{"compound": "tetragonal Nb5Ge3", "method": "r2SCAN+rVV10", "volume [Å³/atom]": 17}
{"compound": "Cs2W3O9(TeO3)", "space_group": "P63", "method": "AM05", "volume [Å³/atom]": 16, "observed": "volume 16.03 Å³/atom (296 K, diffraction)"}
{"compound": "L12 PdCu3", "space_group": "Pm-3m", "method": "AM05", "volume [Å³/atom]": 12, "observed": "volume 12.56 Å³/atom (diffraction)"}
{"compound": "carlinite (Tl2S)", "method": "PBE", "volume [Å³/atom]": 33, "observed": "volume 28.91 Å³/atom (diffraction)"}
{"compound": "o-Fe7C3", "space_group": "Pnma", "method": "BEEF-vdW", "volume [Å³/atom]": 9, "observed": "volume 9.31 Å³/atom (diffraction)"}
{"compound": "La3CuO2S3", "space_group": "Pnma", "method": "RPBE", "volume [Å³/atom]": 20, "observed": "volume 19.20 Å³/atom (diffraction)"}
{"compound": "α-GeSe", "method": "r2SCAN-L", "volume [Å³/atom]": 25, "observed": "volume 22.57 Å³/atom (diffraction)"}
{"compound": "ScAlO3 perovskite", "space_group": "Pnma", "method": "PBE+D3", "volume [Å³/atom]": 9, "observed": "volume 9.30 Å³/atom (293 K, diffraction)"}
{"compound": "intermetallic GdPd3", "space_group": "Pm-3m", "method": "BEEF-vdW", "volume [Å³/atom]": 18, "observed": "volume 16.98 Å³/atom (diffraction)"}
{"compound": "uranium silicide (U3Si)", "space_group": "I4/mcm", "method": "OFR2", "volume [Å³/atom]": 19, "observed": "volume 19.77 Å³/atom (diffraction)"}
{"compound": "barium hydride (BaH2)", "space_group": "Pnma", "method": "optB88-vdW", "volume [Å³/atom]": 18, "observed": "volume 18.54 Å³/atom (diffraction)"}
{"compound": "wulfenite (PbMoO4)", "space_group": "I41/a", "method": "PBE", "volume [Å³/atom]": 16, "observed": "volume 14.90 Å³/atom (diffraction)"}
{"compound": "MnGeO3", "space_group": "Pbca", "method": "vdW-DF3-opt2", "volume [Å³/atom]": 12, "observed": "volume 12.20 Å³/atom (diffraction)"}
{"compound": "intermetallic Pd2ZrGa", "space_group": "Fm-3m", "method": "r2SCAN-L", "volume [Å³/atom]": 17}
{"compound": "bismuth cadmium sulfide (Bi2CdS4)", "space_group": "C2/m", "method": "revTPSS", "volume [Å³/atom]": 25}
{"compound": "intermetallic HfAu3", "space_group": "Pmmn", "method": "MACE-MPA-0 (a learned potential that was trained on PBE), at its own relaxed structure and not DFT's", "volume [Å³/atom]": 18}
{"compound": "Cs2CO3", "space_group": "P21/c", "method": "vdW-DF2", "volume [Å³/atom]": 22, "observed": "volume 21.21 Å³/atom (diffraction)"}
{"compound": "B3 MgS", "method": "revPBE", "volume [Å³/atom]": 24, "observed": "MgS (Fm-3m): volume 17.61 Å³/atom (diffraction)"}
{"compound": "europium iron garnet (Eu3Fe5O12)", "method": "PBE+U", "volume [Å³/atom]": 13, "observed": "volume 12.20 Å³/atom (diffraction)"}
{"compound": "Si2ON2", "space_group": "Cmc21", "method": "PBE", "volume [Å³/atom]": 12, "observed": "volume 11.81 Å³/atom (diffraction)"}
{"compound": "europium iridium germanide (EuIrGe3)", "space_group": "I4mm", "method": "BLYP", "volume [Å³/atom]": 22}
{"compound": "SrFe2As2", "space_group": "I4/mmm", "method": "r2SCAN+D4", "volume [Å³/atom]": 20, "observed": "volume 19.04 Å³/atom (diffraction)"}
{"compound": "phenakite-type Li2BeF4", "method": "PBEsol", "volume [Å³/atom]": 11, "observed": "volume 10.82 Å³/atom (diffraction)"}
{"compound": "intermetallic RuIn3", "space_group": "P42/mnm", "method": "r2SCAN+rVV10", "volume [Å³/atom]": 22}